Computed values

Within r2SCAN, Zr2H3S2 (space group R3m, rhombohedral) is found to have a V/N of 12.2 Å³/atom.

In experiments on NbRbO3 (P-1), the volume is 17.27 Å³/atom (diffraction). NbRbO3 (space group R3m, rhombohedral) (spin-unpolarized) was studied in r2SCAN+rVV10, where its V/N equals 13.5 Å³/atom.

GaTlRb2Te4 (space group I-42m, tetragonal) was studied in r2SCAN, where its V/N equals 36.6 Å³/atom.

Within r2SCAN, Nb3MgO8 (space group P1, triclinic) is found to have a V/N of 11.4 Å³/atom.

Within r2SCAN, SnSrBa (space group Pnma, orthorhombic) is found to have a V/N of 41.5 Å³/atom.

Within r2SCAN, BeCaP2 (space group Pnma, orthorhombic) is found to have a V/N of 17.1 Å³/atom.

GaHgCsS3 (space group C2/c, monoclinic) was studied in r2SCAN+rVV10, where its V/N equals 27.2 Å³/atom.

TaInS2 (space group P-6m2, hexagonal) was studied in r2SCAN, where its V/N equals 20.9 Å³/atom.

Within r2SCAN+rVV10, Bi4Au2CuThLaBa (space group Cc, monoclinic) is found to have a V/N of 27.5 Å³/atom.

Mo4Cs2O13 (space group R3, rhombohedral) was studied in r2SCAN+U, where its V/N equals 16.8 Å³/atom.

TlLiS (space group R-3m, rhombohedral) was studied in vdW-DF-cx, where its V/N equals 22.9 Å³/atom.

SnRu4Hf2Ge (space group R-3m, rhombohedral) was studied in r2SCAN, where its V/N equals 15.7 Å³/atom.